With PBE, we obtain for rhombohedral zirconium titanium nitride (ZrTi3N4) [R-3m, No. 166] a near-Fermi-level density of states (DOS, window half-width ≈ 0.2 eV) of 0.391 states/eV per atom.
With PBE, we obtain for tetragonal NiCuAl2 intermetallic [P4/mmm, No. 123] (+4.5% biaxial (001) strain at constant perpendicular cell length) a near-Fermi-level density of states (DOS, window half-width ≈ 0.2 eV) of 0.274 states/eV per atom, a Fermi velocity averaged over the Fermi surface of 8.543 10⁵ m/s, a strain energy per atom of 42.01 meV/atom and a mean in-plane stress σ∥ (positive = tensile) of 10.67 GPa.
Calculations on tetragonal BaReBi2 intermetallic [I-4m2, No. 119] with revPBE yield a near-Fermi-level density of states (DOS, window half-width ≈ 0.2 eV) of 0.813 states/eV per atom.
With PBEsol, we obtain for monoclinic cobalt nickel boride (CoNiB2) [P2_1/m, No. 11] (uniaxial strain ∥ [001]: -0.8%) (remark: doubtful: the average over energy may be far from the value at the Fermi level itself, and can even change the other way) a near-Fermi-level density of states (DOS, window half-width ≈ 0.2 eV) of 0.463 states/eV per atom.
With r2SCAN, we obtain for hexagonal molybdenum phosphide (MoP) [P-6m2, No. 187] (uniaxial strain ∥ [0001]: -0.8%) a near-Fermi-level density of states (DOS, window half-width ≈ 0.2 eV) of 0.388 states/eV per atom, a Fermi velocity averaged over the Fermi surface of 6.192 10⁵ m/s, a strain energy per atom of 1.237 meV/atom and a uniaxial normal stress (compression negative) of -3.365 GPa.
Calculations on orthorhombic copper cobalt germanide (CuCo2Ge2) [Pmma, No. 51] (+1.6% isotropic strain within the (100) plane) with LDA yield a near-Fermi-level density of states (DOS, window half-width ≈ 0.2 eV) of 0.722 states/eV per atom, an electron spin polarization in an energy window around EF of -7.36 % and a largest atomic spin magnetic moment of 0.148 μ_B.
Measurements on AuTi (Pmma) find an ordered moment of 0.15 μB (for Ti, at 2 K, by neutron diffraction, on a polycrystal). Calculations on B2 AuTi [Pm-3m, No. 221] with PBEsol yield a near-Fermi-level density of states (DOS, window half-width ≈ 0.2 eV) of 1.419 states/eV per atom, an electron spin polarization in an energy window around EF of 24.59 % and a largest atomic spin magnetic moment of 0.515 μ_B.
Calculations on orthorhombic tin silicide (SnSi2) [Imma, No. 74] with PBEsol (remark: doubtful) yield a near-Fermi-level density of states (DOS, window half-width ≈ 0.2 eV) of 0.117 states/eV per atom.
With r2SCAN, we obtain for tetragonal copper oxide (CuO) [P4_2/mmc, No. 131] (+1.6% biaxial (001) strain at constant perpendicular cell length) a near-Fermi-level density of states (DOS, window half-width ≈ 0.2 eV) of 0.537 states/eV per atom, a Fermi velocity averaged over the Fermi surface of 3.070 10⁵ m/s and a mean in-plane stress σ∥ (positive = tensile) of 4.616 GPa.
With PBEsol, we obtain for trigonal In2NAs [P3m1, No. 156] (-1% isotropic strain within the (10-10) plane) a near-Fermi-level density of states (DOS, window half-width ≈ 0.2 eV) of 0.189 states/eV per atom, a strain energy per atom of 1.720 meV/atom and a mean in-plane stress σ∥ (positive = tensile) of -1.251 GPa.
With PBEsol, we obtain for orthorhombic vanadium niobium sulfide (VNbS4) [Cmmm, No. 65] a near-Fermi-level density of states (DOS, window half-width ≈ 0.2 eV) of 0.647 states/eV per atom.
With PBEsol, we obtain for orthorhombic Ag3In3Sn2 intermetallic [Pmm2, No. 25] (4 GPa) a near-Fermi-level density of states (DOS, window half-width ≈ 0.2 eV) of 0.357 states/eV per atom.
With PBEsol, we obtain for tetragonal lead niobium tin oxide (Pb2NbSnO6) [P4/mmm, No. 123] (15 GPa) a near-Fermi-level density of states (DOS, window half-width ≈ 0.2 eV) of 0.382 states/eV per atom.
With LDA, we obtain for trigonal NbSrSbS6 [P312, No. 149] (uniaxial strain ∥ [0001]: +1.5%) (remark: doubtful) a near-Fermi-level density of states (DOS, window half-width ≈ 0.2 eV) of 0.088 states/eV per atom.
With rev-vdW-DF2, we obtain for monoclinic NiP2SiSe6 [C2, No. 5] a near-Fermi-level density of states (DOS, window half-width ≈ 0.2 eV) of 0.508 states/eV per atom, an electron spin polarization in an energy window around EF of -39.73 % and a largest atomic spin magnetic moment of 0.842 μ_B.
Calculations on A15 Mo3Ga [Pm-3n] (+2.4% biaxial strain in the (110) plane, other dimensions held) with PBEsol yield a near-Fermi-level density of states (DOS, window half-width ≈ 0.2 eV) of 0.484 states/eV per atom, a strain energy per atom of 27.82 meV/atom and a mean in-plane stress σ∥ (positive = tensile) of 12.25 GPa.
Calculations on cubic V3Si (+1.5% isotropic strain within the (001) plane) with PBE (remark: doubtful: the average over energy may be far from the value at the Fermi level itself, and can even change the other way) yield a near-Fermi-level density of states (DOS, window half-width ≈ 0.2 eV) of 1.401 states/eV per atom.
With SCAN, we obtain for orthorhombic Ni3Cu3Sn2 intermetallic [Pmm2, No. 25] a near-Fermi-level density of states (DOS, window half-width ≈ 0.2 eV) of 0.524 states/eV per atom.
With AM05, we obtain for hexagonal ScAuGa intermetallic [P6_3mc, No. 186] (-1.6% isotropic strain within the (0001) plane) a near-Fermi-level density of states (DOS, window half-width ≈ 0.2 eV) of 0.681 states/eV per atom.
With rev-vdW-DF2, we obtain for tetragonal Ti4CN [I-4m2, No. 119] (+0.5% isotropic strain within the (001) plane) a near-Fermi-level density of states (DOS, window half-width ≈ 0.2 eV) of 0.537 states/eV per atom.
With PBEsol, we obtain for monoclinic platinum palladium germanide (PtPdGe2) [P2_1/m, No. 11] (uniaxial strain ∥ [010]: -3%) a near-Fermi-level density of states (DOS, window half-width ≈ 0.2 eV) of 0.257 states/eV per atom, a strain energy per atom of 4.026 meV/atom and a uniaxial normal stress (compression negative) of -2.434 GPa.
Calculations on tetragonal strontium calcium niobium oxide (SrCaNb2O6) [P4/mmm, No. 123] with PBEsol yield a near-Fermi-level density of states (DOS, window half-width ≈ 0.2 eV) of 0.233 states/eV per atom.
Calculations on cubic LiCd intermetallic [Pm-3m, No. 221] with revPBE yield a near-Fermi-level density of states (DOS, window half-width ≈ 0.2 eV) of 0.336 states/eV per atom and a Fermi velocity averaged over the Fermi surface of 10.96 10⁵ m/s.
With r2SCAN, we obtain for rhombohedral lanthanum nickel silicide (LaNi2Si) [R-3m, No. 166] (sheared by +3.38% between the [0001] and [11-20] axes) a near-Fermi-level density of states (DOS, window half-width ≈ 0.2 eV) of 0.602 states/eV per atom, a Fermi velocity averaged over the Fermi surface of 4.611 10⁵ m/s, a strain energy per atom of 0.596 meV/atom and a shear stress τ of 0.367 GPa.
As measured, BaMn2As2 (I4/mmm) has an ordered moment of 3.88 μB (tetragonal ThCr2Si2-type, for Mn, 10 K, neutron powder diffraction). Calculations on tetragonal barium manganese arsenide (BaMn2As2) [I4/mmm, No. 139] with PBEsol yield a near-Fermi-level density of states (DOS, window half-width ≈ 0.2 eV) of 0.220 states/eV per atom and a largest atomic spin magnetic moment of 3.075 μ_B.
Calculations on a freestanding sheet of tantalum molybdenum telluride (TaMoTe4) with rev-vdW-DF2 yield a near-Fermi-level density of states (DOS, window half-width ≈ 0.2 eV) of 0.401 states/eV per atom.
With LDA, we obtain for ScMnCo [Imma] (remark: not the ground state) a near-Fermi-level density of states (DOS, window half-width ≈ 0.2 eV) of 1.093 states/eV per atom, an electron spin polarization in an energy window around EF of 12.29 % and a largest atomic spin magnetic moment of 0.618 μ_B.
Calculations on monoclinic SiSn [Cm, No. 8] with LDA yield a near-Fermi-level density of states (DOS, window half-width ≈ 0.2 eV) of 0.076 states/eV per atom.
With WC, we obtain for VHfCN [R3m] a near-Fermi-level density of states (DOS, window half-width ≈ 0.2 eV) of 0.437 states/eV per atom and a Fermi velocity averaged over the Fermi surface of 4.112 10⁵ m/s.
With r2SCAN, we obtain for orthorhombic MnCoFe6 intermetallic [Pmm2, No. 25] (16 GPa) a near-Fermi-level density of states (DOS, window half-width ≈ 0.2 eV) of 1.071 states/eV per atom.
With r2SCAN, we obtain for trigonal NiCuIn intermetallic [P3m1, No. 156] a near-Fermi-level density of states (DOS, window half-width ≈ 0.2 eV) of 0.481 states/eV per atom and a Fermi velocity averaged over the Fermi surface of 6.079 10⁵ m/s.
Calculations on CdSnAs2 [R3m] with PBE+D3(BJ) yield a near-Fermi-level density of states (DOS, window half-width ≈ 0.2 eV) of 0.178 states/eV per atom and a Fermi velocity averaged over the Fermi surface of 3.768 10⁵ m/s.